Computed values

Crystal & Space group & Case & Functional & Remark & Result & lab value \\
\hline
CuIrRb$_3$CsC$_4$ & P3m1 & - & DFT-PBEsol & - & cell parameter a 5.452 angstrom; unit-cell parameter c 10.10 angstrom; density 4.429 g cm⁻³; average nearest-neighbor distance 2.167 angstrom; minimum interatomic distance 1.284 angstrom & - \\
NiPdGe$_2$ & - & slab cut parallel to the (100) plane, film thickness ~9 Å, plane indexed on the ordered lattice, Pt replacing the outermost Ni atoms & DFT-PBEsol & - & average nearest-neighbor distance 2.425 angstrom; separation of the outermost nuclei along the surface normal 7.305 angstrom; first-neighbor distance from a substitutional site to the film's host atoms 2.417 angstrom & - \\
thallium(I) oxide & R-3m & - & SevenNet-l3i5+D3(BJ) (machine-learned potential) & - & mean atomic volume 23 A^3/atom & volume = 22.51 Å³/atom (diffraction) \\
Ni$_2$GeSi & Pmc2$_1$ & - & DFT-PBE & - & density of electronic states g(E) within roughly 0.2 eV on either side of the Fermi level 0.301 states/eV per atom & - \\
L10 ZnNi & - & neutral Ni on the Zn site, biaxially strained by +3% in the (001) plane, cell of 32 atoms & DFT-PBE & - & density of electronic states g(E) within roughly 0.4 eV on either side of the Fermi level 0.516 states/eV per atom & - \\
AlGa$_2$InAs$_4$ & R3m & Sb at the As position (next to 4 Ga), 1 out of 16 & HSE06+D3(BJ) & - & theoretical largest gap near E$_F$ 0.765 eV; theoretical energy gap between occupied and unoccupied states 0.765 eV & - \\
Ga4AlP2As3 & R3m & (11-20) surface, 3.9 Å film & DFT-PBEsol & - & average nearest-neighbor distance 2.339 angstrom; film thickness (nucleus to nucleus) 2.586 angstrom; minimum interatomic distance 2.285 angstrom & - \\
In2TeSe & P3m1 & sheet, 1 layer & r2SCAN+D3(BJ) & doubtful & CBM depth below vacuum 4.3 eV & - \\
FeCoN & Pmn21 & - & DFT-PBE & - & net magnetization 0.4 Bohr magnetons per atom & - \\
AuTlSe2 & I-4m2 & (100) surface, 3.7 Å film & DFT (LDA) & - & density of electronic states g(E) within roughly 0.2 eV on either side of the Fermi level 1.141 states/eV per atom & - \\
C40 NbSi2 & P6422 & - & DFT-PBEsol & - & cell parameter a 4.769 angstrom; unit-cell parameter c 6.568 angstrom; density 5.741 g cm⁻³; average nearest-neighbor distance 2.571 angstrom; minimum interatomic distance 2.555 angstrom & a = 4.79, c = 6.59 Å, density = 5.7 g/cm³ (hexagonal, 298 K) \\
Pb3Sn2S4Se & R3m & - & DFT-r2SCAN & doubtful: it includes the strain energy of another functional's geometry & formation energy from the elements -0.6 eV atom⁻¹ & - \\
titanium nitride & - & slab cut parallel to the (110) plane, approximately 9 Å thick & DFT-PBEsol & - & density of electronic states g(E) within roughly 0.2 eV on either side of the Fermi level 0.400 states/eV per atom & - \\
AgAsO$_2$ & C2 & - & HSE06@PBE & - & theoretical minimum direct energy gap 3.855 eV & - \\
W$_3$S$_5$Se & Cm & - & DFT-PBE & - & harmonic average of the effective mass of holes over crystal directions 0.692 m0 & - \\
scandium oxysulfide & P6$_3$/mmc & Ti at the Sc position, 1 out of 12 & DFT-HSE06 & - & theoretical largest gap near E$_F$ 1.588 eV; theoretical energy gap between occupied and unoccupied states 0.794 eV; largest on-site spin moment 0.877 μB & - \\